Simulation summary

G0W0 from r²SCAN run on Na3BiO4 (P2/c), against: water finished: calculated Eg^G₀W₀ = 3.30 eV [experiment: band gap = 2.61 eV (monoclinic, powder)]
G0W0 from r²SCAN run on GaSnS3Cl (R-3, #148) finished: calculated Eg^G₀W₀ = 3.03 eV
G0W0 from r²SCAN run on K3Mg2SbO6 (C2/m, #12) finished: calculated Eg^G₀W₀ = 6.16 eV
G0W0 from r²SCAN run on NaPrTe2 (Fd-3m, #227) (remark: 4f levels left out) finished: calculated Eg^G₀W₀ = 2.26 eV
G0W0 from r²SCAN run on Ba7Zr(BO3)6 (R-3, #148) finished: calculated Eg^G₀W₀ = 6.92 eV
G0W0 from r²SCAN run on AlTi4Ge2AsO16 (Pmma, #51), against: water finished: calculated Eg^G₀W₀ = 3.17 eV
G0W0 from r²SCAN run on CdAu2O4 (I4_1/a, #88) finished: calculated Eg^G₀W₀ = 2.88 eV
G0W0 from r²SCAN run on Cs6Li5AlAs2Te2Se2 (Ibam, #72) finished: calculated Eg^G₀W₀ = 2.96 eV
G0W0 from r²SCAN run on Na3(CO3)F (R-3c, #167) finished: calculated Eg^G₀W₀ = 8.71 eV
G0W0 from r²SCAN run on Bi2SF4 (Cmc2_1, #36) finished: calculated Eg^G₀W₀ = 3.20 eV
G0W0 from r²SCAN run on RbScW2O8 (P2/c) finished: calculated Eg^G₀W₀ = 5.34 eV
G0W0 from r²SCAN run on ZrVReO8 (P21) finished: calculated Eg^G₀W₀ = 3.55 eV
G0W0 from r²SCAN run on Ba2ZnAs2S6 (P2_1, #4), against: CdTe finished: calculated Eg^G₀W₀ = 3.28 eV